Calculated properties

r²SCAN+D3(BJ) predicts that monoclinic Ba$_2$LaNbO$_6$ (barium lanthanum niobium oxide) [C2/m] (+2% uniaxial strain along [010]) has a volume of 16.2 Å³/atom. In the lab, unstrained Ba2LaNbO6 (C2/m) shows a volume of 16.10 Å³/atom (diffraction).